Calculated properties

- BaCuZnAl (R3m): vdW-DF3-opt2 volume 23.4 Å³/atom
- Mg3SnO (Pm-3m): r²SCAN volume 16.4 Å³/atom
- Rh2Cu3 (R-3m), +1% biaxial strain in the (0001) plane: r²SCAN volume 12.7 Å³/atom
- tetragonal YSi2TaO8 (I-4m2): PET-OMAD-S (machine-learned potential) volume 11.0 Å³/atom
- In2GaSe3 (C2/m): rVV10 volume 28.7 Å³/atom
- Au3Ag2 (C2/m), +2.4% biaxial strain in the (001) plane: SevenNet-l3i5 (machine-learned potential) volume 18.3 Å³/atom
- hexagonal BaMgPH (P6_3mc): PBEsol volume 22.4 Å³/atom
- tetragonal Sc3Zn2Sn (P4/mmm): PBEsol volume 19.2 Å³/atom
- Mo4SnGeC2 (P-6m2): PBEsol volume 13.7 Å³/atom
- orthorhombic HfNbSi (Ima2): PET-OMat-S (machine-learned potential) volume 17.5 Å³/atom
- tetragonal Y2GeS (I-42d): BEEF-vdW volume 32.1 Å³/atom
- K2InH5 (P4/mmm): PBEsol+D3(BJ) volume 15.9 Å³/atom
- trigonal Ba3P2O2Se6 (P-3m1), -1.5% biaxial strain parallel to (0001): PBEsol volume 26.1 Å³/atom
- trigonal Cd2SnS2Te (P3m1): vdW-DF-cx volume 30.9 Å³/atom
- hexagonal Zr2N2Te (P6_3/mmc), +1% biaxial strain parallel to (0001): r²SCAN volume 17.0 Å³/atom
- tetragonal Ir8PdPt (P4/m): PET-OMat-S (machine-learned potential) volume 14.7 Å³/atom
- PdNiP (P-62m): optPBE-vdW volume 13.0 Å³/atom
- monoclinic Cd6Se4TeS (Cm): Stillinger-Weber (force field) volume 28.2 Å³/atom
- rhombohedral Cd2Mg2S3Se (R3m): SCAN+rVV10 volume 24.5 Å³/atom
- trigonal Ta2TiMoP4 (P3m1): HSE06 volume 15.1 Å³/atom
- B3AlSb4 (Pm): optB88-vdW volume 21.5 Å³/atom
- trigonal Ta2Sn2S7Se (P3m1), uniaxial strain ∥ [11-20]: -0.75%: rVV10 volume 22.1 Å³/atom
- L12 VPd3, uniaxial strain ∥ [111]: +0.75%: HSE06 (remark: not the ground state; doubtful) volume 15.0 Å³/atom; vs experiment: unstrained VPd3 (I4/mmm): volume = 14.34 Å³/atom (diffraction)
- Mo4ZnGeC2 (P-6m2): LDA volume 12.7 Å³/atom
- monoclinic W5Mo4 (C2/m): HSE06 volume 15.6 Å³/atom
- orthorhombic Zr2CO (Pmma): BEEF-vdW volume 12.7 Å³/atom
- rhombohedral As3Se2 (R-3m): r²SCAN (remark: doubtful: it relaxed to a cell whose proportions differ from the given one's by over 8%) volume 23.5 Å³/atom
- orthorhombic La6Cu3Ni (Amm2), uniaxial strain ∥ [010]: -0.5%: HSE12s+SOC volume 27.6 Å³/atom
- monoclinic Li2AlGaI8 (C2): SevenNet-l3i5 (machine-learned potential) volume 44.6 Å³/atom
- orthorhombic TiV2 (Cmmm): PET-OMat-S (machine-learned potential) volume 14.7 Å³/atom
- trigonal In2Al4P3As3 (P3m1), +2% biaxial strain parallel to (0001): r²SCAN volume 24.1 Å³/atom
- rhombohedral Ga2NP (R3m): r²SCAN volume 15.6 Å³/atom